Calculated properties

## alpha-cristobalite GeO2 (space group P41212), +0.75% uniaxial strain along [100]
DFT (PBEsol) results
lowest ω_opt(Γ) (< 0 if imaginary): 68.56 cm^-1
mean clamped-ion dielectric constant: 2.974
static refractive index n(0) averaged over directions: 1.725
expt.: unstrained GeO2 (P42/mnm): electronic permittivity 4.1 (in the basal plane); unstrained GeO2 (amorphous): refractive index 1.607 (at 589 nm)

## YAg2Si2 (space group No. 139)
HISS results
elastic constant C33: 182.4 GPa
elastic constant C44: 76.05 GPa
polycrystalline Poisson's ratio ν (Hill average): 0.258
v_L (polycrystal): 5.324 km/s
speed of sound (shear waves, polycrystal): 3.039 km/s
Θ_D (elastic): 381.3 K

## FePtAl2 (space group P4/mmm)
PBEsol+DMFT results
largest screened d-shell local moment in the paramagnetic phase: 0.064 μB
largest equal-time local magnetic moment of any d shell: 1.573 μB
quasiparticle mass renormalization: 1.140

## ScBa2TaO6 (space group No. 38)
RS-DDH results
calculated minimum direct band gap: 3.516 eV
expt.: ScBa2TaO6 (Fm-3m): band gap 4.66 eV (powder, diffuse reflectance)

## Sr2ScNbO6 (space group No. 225)
r2SCAN meta-GGA results
remark: doubtful
hole conductivity effective mass (directional harmonic mean): 1.303 m₀

## YVSe4 (space group No. 88)
AM05 results
average volume per atom: 24 Å³ per atom

## sudovikovite (PtSe2)
r²SCAN+D3(BJ) results
lattice parameter a: 3.729 Å
unit-cell parameter c: 5.234 Å
ρ_calc: 9.298 g/cm3
mean distance to the closest neighbouring atom: 2.513 Å
average distance d_avg from Se to the 3 nearest atoms: 2.513 Å
expt.: a = 3.73, c = 5.07 Å (CdI2 type, X-ray diffraction), density 9.53 g/cm³

## K3SbTe3 (space group No. 160)
HSE06 hybrid DFT results
formation energy per atom: -0.8 eV/atom